VNiGe (space group Pnma) by DFT-r2SCAN → volume per atom 12.8 Å³ per atom
ZrTi2Ta6 (space group C2/m) by DFT-PBEsol → θD from elastic constants 237.2 K
Ta3Fe5 (space group R32) by DFT-r2SCAN → volume per atom 13.9 Å³ per atom
FeCoNi2 (space group I4/mmm), biaxial ε∥ = +1.2%, (001) plane by AM05 → magnetization M 1.42 Bohr magnetons per atom
PbMgSSe (space group R3m), R3m configuration, 25% heteroatomic pairs by DFT-HSE06 → E_form -0.97 eV atom⁻¹
Zr6CBi (space group R-3), at the lattice parameters of Zr6CSb by DFT-PBEsol → D(E) averaged from about 0.2 eV below to about 0.2 eV above EF 0.779 states/eV per atom, Voigt–Reuss–Hill shear modulus 52.72 GPa, Young's modulus (Voigt–Reuss–Hill average) 137.4 GPa, stiffness matrix element C11 185.8 GPa, stiffness matrix element C12 69.91 GPa, stiffness matrix element C13 85.85 GPa
KGa6 (space group Pm-3m) by DFT-HSE06 → compression modulus 34 GPa
Ca4MgCdP2As2 (space group Cm), +1% biaxial strain in the (001) plane by DFT-PBEsol → electron band mass 0.35 mₑ
Hf2Ti2Cr3N7 (space group R3m) by DFT-PBEsol → calculated E_gap 0.00 eV
Na2O (space group Fd-3m), -1% biaxial strain in the (111) plane by PET-OMAD-S+D3(BJ) (machine-learned potential) → volume per atom 39.6 Å³ per atom [experiment: unstrained Na2O (Fm-3m): volume = 14.25 Å³/atom (diffraction)]
Hf2NbMo3 (space group R-3m), +2% (0001) biaxial strain, out-of-plane dimension fixed by DFT-r2SCAN → ⟨dNN⟩ 2.880 angstrom, min. Nb–1NN distance 2.724 angstrom, d_max from Nb to its first coordination shell 2.724 angstrom
La4In5O13 (space group Pbam) by r2SCAN+D4 → D(E) averaged from about 0.4 eV below to about 0.4 eV above EF 0.103 states/eV per atom